Task: estimate the revPBE+D3(BJ) result for Zn<sub>2</sub>SSe in No. 115.
Answer: calculated E<sub>g</sub> (direct) 1.780 eV

Task: estimate the SevenNet-0 (machine-learned potential) result for CoNiGeSi in No. 11 ((001) in-plane biaxial strain of -3%).
Answer: E<sub>strain</sub> 10.95 meV/atom and direction-averaged in-plane stress σ<sub>ip</sub> (positive for tension) -4.387 GPa

Q: What does PBEsol give for FeNiBi<sub>2</sub> in No. 65?
A: The a-axis lattice constant is 5.393 Å, the unit-cell parameter b is 9.780 Å, the lattice parameter c is 8.896 Å, the mass density is 11.31 g/cm3, the mean nearest-neighbor separation is 2.703 Å and the shortest Ni–X distance (X in the first shell) is 2.697 Å.

As measured, unstrained RbBr (Fm-3m) has a density of 3.36 g/cm³.
Task: estimate the PBE result for rock-salt RbBr ((110) in-plane biaxial strain of -1.5%).
Answer: mass density 3.235 g/cm3, mean nearest-neighbor separation 3.457 Å, shortest Br–X distance (X in the first shell) 3.457 Å, distance from Br to its farthest first-shell neighbor 3.505 Å and out-of-plane strain normal to (110) 1.218 %

Q: What does PBE+D3(BJ) give for WMoSe<sub>4</sub> in No. 187?
A: The lowest q = 0 optical phonon frequency ν<sub>opt</sub> (minus sign if imaginary) is 28.22 cm^-1, the average ε<sub>∞</sub> is 13.71 and the orientationally averaged refractive index in the long-wavelength limit is 3.703.

Q: What does PBEsol give for Ni<sub>3</sub>Cu<sub>3</sub>Sn<sub>2</sub> in No. 25?
A: The density of states within about 0.2 eV of the Fermi energy is 0.509 states/eV per atom.

Q: What does PBEsol give for ZrMoGeSi<sub>3</sub> in No. 38 (-1.5% [100] uniaxial strain)?
A: The a-axis lattice constant is 4.576 Å, the unit-cell parameter b is 4.696 Å, the lattice parameter c is 8.332 Å, the mass density is 6.382 g/cm3, the mean nearest-neighbor separation is 2.664 Å and the shortest Mo–X distance (X in the first shell) is 2.672 Å.

Q: What does PBEsol give for Ti<sub>3</sub>VO<sub>8</sub> in No. 12 (+3% [010] uniaxial strain) (remark: doubtful)?
A: The density of states within about 0.4 eV of the Fermi energy is 0.276 states/eV per atom and the degree of spin polarisation around E<sub>F</sub> is 90.79 %.

Task: estimate the PET-OMat-S (machine-learned potential) result for RuGe in Pm-3m.
Answer: cell volume per atom 14 Å³ per atom

Task: estimate the MACE-MPA-0 (machine-learned potential) result for In<sub>3</sub>Al<sub>3</sub>P<sub>5</sub>As in No. 156.
Answer: cell volume per atom 24 Å³ per atom

Experiment gives Fe (bcc, Im-3m) a bulk modulus of 169.8 GPa.
Task: estimate the PBEsol result for Fe in No. 225 (remark: doubtful).
Answer: K<sub>0</sub> 298 GPa

Task: estimate the GW (G0W0 from PBE) result for Mo<sub>2</sub>SSe<sub>3</sub> in No. 156 ((0001) biaxial strain, ε<sub>∥</sub> = +1.5%, ε<sub>⊥</sub> = 0).
Answer: calculated E<sub>g</sub> (direct) 1.503 eV

Q: What does GFN1-xTB (tight binding) give for In<sub>4</sub>PAs<sub>3</sub> in No. 215?
A: The cell volume per atom is 28 Å³ per atom.

Task: estimate the LDA result for In<sub>2</sub>GaS<sub>3</sub> in No. 164 (remark: doubtful).
Answer: density of states within about 0.2 eV of the Fermi energy 0.367 states/eV per atom

Task: estimate the LDA result for FeB-type TiSi.
Answer: density of states within about 0.4 eV of the Fermi energy 0.390 states/eV per atom

Q: What does rev-vdW-DF2 give for WSSe in P-6m2?
A: The lowest q = 0 optical phonon frequency ν<sub>opt</sub> (minus sign if imaginary) is 18.48 cm^-1.

Task: estimate the PBE result for In<sub>2</sub>GaAl<sub>3</sub>P<sub>2</sub>N<sub>4</sub> in No. 1 ((001) biaxial strain, ε<sub>∥</sub> = +3.6%, ε<sub>⊥</sub> = 0).
Answer: mean nearest-neighbor separation 2.093 Å, shortest Ga–X distance (X in the first shell) 1.996 Å and distance from Ga to its farthest first-shell neighbor 2.340 Å

In the lab, BN (hexagonal (layered), P63/mmc) shows a smallest direct gap of 6.42 eV (film, 300 K, photocurrent excitation spectroscopy).
Q: What does PBE0+D4 give for w-BN (uniaxial strain ∥ [0001]: +3%, transverse dimensions constant)?
A: The calculated E<sub>g</sub> (direct) is 9.918 eV.

Q: What does PBEsol+D3 give for Hg2SSe in P-4m2 (+1% biaxial strain in the (001) plane, other dimensions held)?
A: The lowest q = 0 optical phonon frequency ν<sub>opt</sub> (minus sign if imaginary) is 30.92 cm^-1.

Task: estimate the PBE result for Rb<sub>2</sub>Ge<sub>2</sub>Cl<sub>3</sub>Br<sub>3</sub> in No. 115.
Answer: effective mass of electrons 0.10 m_0

Q: What does PBE give for Zn<sub>3</sub>Bi<sub>2</sub> in No. 224 (under 3 GPa) (remark: doubtful)?
A: The density of states within about 0.2 eV of the Fermi energy is 0.252 states/eV per atom.

Task: estimate the MEAM (force field) result for NiFe in No. 123 (shear strain of +6.75% between the [001] and [110] directions).
Answer: E<sub>strain</sub> 14.39 meV/atom and σ<sub>shear</sub> 6.061 GPa

Q: What does r²SCAN+rVV10 give for LiNi<sub>3</sub>Cu<sub>3</sub>Ga in No. 38 (with the lattice vectors of LiNi<sub>3</sub>Cu<sub>3</sub>Sn)?
A: The density of states within about 0.2 eV of the Fermi energy is 0.554 states/eV per atom.

Experimentally, RuSi (FeSi type, P213) has a density of 8.25 g/cm³.
Q: What does r2SCAN give for RuSi in No. 194 (NiAs-type input structure)?
A: The mass density is 7.585 g/cm3, the mean nearest-neighbor separation is 2.422 Å, the a-axis lattice constant is 3.318 Å, the lattice parameter c is 5.931 Å and the shortest interatomic distance involving Ru is 2.422 Å.